{"compound": "SrGe3Te4", "space_group": "Pm", "system": "on the lattice of BaGe3Te4", "method": "r²SCAN", "energy at which optical absorption first reaches 10 per micrometre [eV]": 1.384, "reflectance (589 nm) [%]": 42.53, "n at 589 nm": 4.008, "optical constant k at λ = 589 nm": 1.677, "n at 193 nm": 1.075, "optical constant k at λ = 193 nm": 1.871}
{"compound": "Ba2CoZnO2S2", "space_group": "P3m1, #156", "method": "BEEF-vdW", "net magnetic moment μ [Bohr magnetons per atom]": 0.38}
{"compound": "Rb4CuAgP2", "space_group": "C2/m, #12", "system": "C2/m-type order, 100% pairs of dissimilar atoms", "method": "PET-OMat-S (machine-learned potential)", "cell volume per atom [Å^3/atom]": 31.5}
{"compound": "Cs2TeCl4Br2", "space_group": "I4/mmm, #139", "method": "r²SCAN", "heat of formation [eV/atom]": -1.47}
{"compound": "MgZn3S3Te", "space_group": "P3m1, #156", "method": "r²SCAN", "harmonic mean of the directional hole effective masses [m_0]": 0.331}
{"compound": "MoReS3Se", "space_group": "P3m1", "system": "at 6 GPa", "method": "r²SCAN", "remark": "doubtful: the average over energy may be far from the value at the Fermi level itself, and can even change the other way", "density of states within about 0.2 eV of the Fermi energy [states/eV per atom]": 0.423}
{"compound": "Y2P", "space_group": "P4/nmm, #129", "method": "HSE", "cell volume per atom [Å^3/atom]": 23.3}
{"compound": "CsBi4Te6", "space_group": "C2/m", "system": "-1% biaxial strain in the (100) plane", "method": "HSE", "calculated VBM–CBM gap [eV]": 0.77, "experimental value": "unstrained CsBi4Te6 (C2/m): band gap = 0.08 eV (approximate)"}
{"compound": "CrSeBr", "space_group": "C2/m", "system": "spins 120° spiral", "method": "GGA-PBEsol", "net magnetic moment μ [Bohr magnetons per atom]": 0.00}
{"compound": "La6IrO12", "space_group": "R-3, #148", "system": "+3% biaxial strain parallel to (0001), zero out-of-plane strain", "method": "HSE", "calculated VBM–CBM gap [eV]": 2.22}
{"compound": "C14H8Se2", "space_group": "Pbca, #61", "system": "P = 1 GPa", "method": "r²SCAN+D3(BJ)", "cell volume per atom [Å^3/atom]": 10.5, "experimental value": "C14H8Se2 (Pbca) at ambient pressure: volume = 11.95 Å³/atom (293 K, diffraction)"}
{"compound": "Mn6O", "space_group": "P-31m", "method": "LDA", "density of states within about 0.2 eV of the Fermi energy [states/eV per atom]": 1.135}
{"compound": "Mg3Cd3S4Se2", "space_group": "P3m1", "method": "r²SCAN", "calculated minimum vertical band gap [eV]": 1.870}
{"compound": "C4H8N2S2", "space_group": "C2/c, #15", "system": "P = 4 GPa", "method": "r²SCAN+D3(BJ)", "remark": "doubtful", "harmonic mean of the directional hole effective masses [m_0]": 2.893}
{"compound": "K5AgO2Se", "space_group": "P4/mmm, #123", "system": "uniaxial strain ∥ [001]: -1%", "method": "HISS", "calculated VBM–CBM gap [eV]": 3.28}
{"compound": "MnRuRhGe", "space_group": "F-43m", "system": "-3% biaxial strain in the (001) plane", "method": "LDA", "net magnetic moment μ [Bohr magnetons per atom]": 0.96}